Calculated properties

Task: estimate the PET-OMAD-S (machine-learned potential) result for VHfTaC3 [P-3m1] (P-3m1 order with 0% unlike pairs).
Answer: cell volume per atom 11 Å³ per atom

Q: What does DFT (r2SCAN) give for BaPbSn2O6 [No. 38] (biaxial ε∥ = -3%, (100) plane)?
A: The cell volume per atom is 13 Å³ per atom.

Task: estimate the DFT-LDA result for ordered W0.375Mo0.625N [No. 25] (Pmm2 ordering, 31% unlike pairs).
Answer: cell volume per atom 10 Å³ per atom

Task: estimate the DFT-LDA result for NaS [No. 189] (under 6 GPa).
Answer: cell volume per atom 19 Å³ per atom
Experimentally, NaS (R-3m) at ambient pressure has a volume of 26.23 Å³/atom (diffraction).

Q: What does MACE-MPA-0 (machine-learned potential) give for Ti3GeO8 [P4/mmm]?
A: The cell volume per atom is 9 Å³ per atom.

Q: What does PET-OMAD-S+D3(BJ) (machine-learned potential) give for chalcopyrite CdSiAs2 [I-42d]?
A: The cell volume per atom is 23 Å³ per atom.

Task: estimate the DFT (PBE) result for MgCdTe2 [P4/mmm].
Answer: cell volume per atom 28 Å³ per atom

Task: estimate the DFT-LDA result for LaAsO4 [No. 141] (under 4 GPa).
Answer: cell volume per atom 14 Å³ per atom

Task: estimate the MACE-MPA-0+D3(BJ) (machine-learned potential) result for ordered Zr0.5Ti0.5O2 [No. 12] (uniaxial [010] strain of +2.4%).
Answer: cell volume per atom 14 Å³ per atom

Task: estimate the PET-OMat-S (machine-learned potential) result for NaZnHCl2 [No. 47].
Answer: cell volume per atom 18 Å³ per atom

Q: What does DFT (r2SCAN) give for ScAlBN3 [P-3m1]?
A: The cell volume per atom is 10 Å³ per atom.

Task: estimate the DFT (PBEsol) result for ordered Hf0.125Ti0.875Si [No. 69] (biaxial ε∥ = +2%, (100) plane).
Answer: cell volume per atom 15 Å³ per atom

Task: estimate the MACE-MPA-0+D3(BJ) (machine-learned potential) result for ordered In0.75Ga0.25P [No. 115] (biaxial ε∥ = +1.6%, (001) plane).
Answer: cell volume per atom 25 Å³ per atom

Task: estimate the CHGNet 0.3.0 (machine-learned potential) result for glaserite-type K3NaCr2O8 (biaxial ε∥ = -1%, (10-10) plane).
Answer: cell volume per atom 17 Å³ per atom
As measured, unstrained K3NaCr2O8 (P-3m1) has a volume of 15.97 Å³/atom (diffraction).

Task: estimate the PET-OMat-S (machine-learned potential) result for HfVAsP [No. 44].
Answer: cell volume per atom 17 Å³ per atom

Q: What does DFT (PBEsol) give for cubic perovskite SrSnO3?
A: The cell volume per atom is 13 Å³ per atom.
As measured, SrSnO3 (Pnma) has a volume of 13.07 Å³/atom (diffraction).